Calculated properties

| compound | space group | system | expt. | method | calculated E_g (direct) [eV] |
|---|---|---|---|---|---|
| MoSe2 | - | sheet | - | RPBE | 1.373 |
| InGa2N3 | Cm | - | - | HSE06@PBE | 1.865 |
| SrZn2As2 | P-3m1, #164 | - | - | HSE06@PBE | 1.008 |
| PbAl2HfO6 | Imm2 | -3% biaxial strain in the (010) plane | - | revPBE | 3.582 |
| Li2TaNbO6 | R-3, #148 | - | - | DFT (PBE) | 3.048 |
| Pt3S3Te2Se | - | sheet, -1% biaxial strain in its plane | - | DFT (PBE) | 1.129 |
| WMoS2Se2 | Pm, #6 | - | WMoS2Se2 (alloy, P63/mmc): optical gap 1.74 eV (nanostructure, UV-Vis absorbance) | HSE06@PBE | 1.916 |
| Sn2SSe | - | sheet, on the lattice of Ge2SSe | - | DFT-LDA | 1.278 |
| Sc3InN4 | Pmmm | +3% shear strain between [100] and [010] | - | WC | 0.596 |
| CsMnI3 | P6_3/mmc, #194 | +1% biaxial strain in the (0001) plane | - | r2SCAN meta-GGA | 2.852 |
| chalcopyrite-type LiPN2 | - | -1.5% biaxial strain in the (001) plane, other dimensions held | - | HSE06@PBE | 5.892 |
| Sr2PbO4 | I4/mmm | at 4 GPa | Sr2PbO4 (orthorhombic Pbam) at ambient pressure: band gap 1.75 eV (powder, 300 K, UV-Vis diffuse reflectance) | HSE06@PBE | 3.193 |
| CdO | P63/mmc | - | CdO (Fm-3m): smallest direct gap 2.2 eV | HSE06 hybrid DFT | 0.955 |
| CdSn3O4 | - | sheet, +2% uniaxial strain in its plane, at right angles to a shortest lattice vector | - | PW91 | 1.848 |
| InAl2PAs2 | I-4m2, #119 | at 2 GPa | - | HSE06@PBE | 2.090 |
| InSc2AlN4 | P-4m2, #115 | +1.5% biaxial strain in the (001) plane | - | GW (G0W0 from PBE) | 2.771 |
| BaSrO2 | R-3m | -4.5% biaxial strain in the (0001) plane | - | PBEsol+D3(BJ) | 2.197 |
| CuSbS2 | Pnma, #62 | +1% uniaxial strain along [001], other dimensions held | unstrained CuSbS2 (Pnma): smallest direct gap 1.45 eV (powder, diffuse reflectance) | RPBE | 0.921 |
| rutile GeO2 | - | -1% biaxial strain in the (001) plane | unstrained GeO2 (rutile, P42/mnm): band gap 4.68 eV | GW (G0W0 from PBE) | 3.773 |
| YSc2Al3N6 | C2/m, #12 | +2% biaxial strain in the (001) plane | - | r2SCAN meta-GGA | 2.304 |
| As2Se3 | - | sheet, +2.4% uniaxial strain in its plane, at right angles to a shortest lattice vector, other dimensions held | - | r2SCAN meta-GGA | 1.040 |
| Li5AsO | F-43m, #216 | - | - | PBE0@PBE | 1.730 |
| Bi2SeS2 | - | sheet | - | DFT (PBE) | 1.353 |
| β-GaAlO3 | - | -0.75% biaxial strain in the (001) plane | GaAlO3 (alloy, R-3c): band gap 6.45 eV (film, XPS energy-loss onset) | PBE0@PBE | 6.231 |
| InGaPAs | P3m1, #156 | +1% biaxial strain in the (11-20) plane, other dimensions held | - | PBE0@PBE | 1.581 |
| AsSbSeTe2 | - | sheet | - | LAK | 0.980 |
| MgO | Pm-3n | -3% biaxial strain in the (001) plane, other dimensions held | unstrained MgO (rocksalt, Fm-3m): band gap 7.5 eV (direct) | DFT (PBE) | 2.892 |
| rock-salt CaS | Fm-3m, #225 | - | smallest direct gap 5.3 eV | GW (G0W0 from PBE) | 5.030 |
| TlNaF2 | R-3m, #166 | on the lattice of KNaF2 | - | r2SCAN+D3(BJ) | 3.118 |
| NaLiTa2O4 | P-3m1, #164 | - | - | DFT (PBEsol) | 1.704 |
| CsTlCl3 | Fm-3m | +2% uniaxial strain along [110], other dimensions held | - | DFT (PBEsol) | 1.405 |
| ZrPCl | P3m1, #156 | +1.2% biaxial strain in the (0001) plane | - | HSE06 hybrid DFT | 2.670 |